Computed values

Crystal & Method & V/N [Å^3/atom] & observed \\
\hline
PbSb2O6-type CaSb2O6 & MACE-MPA-0 (machine-learned potential) & 13.9 & volume 13.27 Å³/atom (294 K, diffraction) \\